Simulation summary

- tetragonal CaSiN2 (I-42d), (110) face, 3.7 Å film: r2SCAN calculated E_g^dir 2.603 eV [expt.: bulk CaSiN2 (Pbca): optical gap 4.5 eV (at an unstated temperature, by diffuse reflectance)]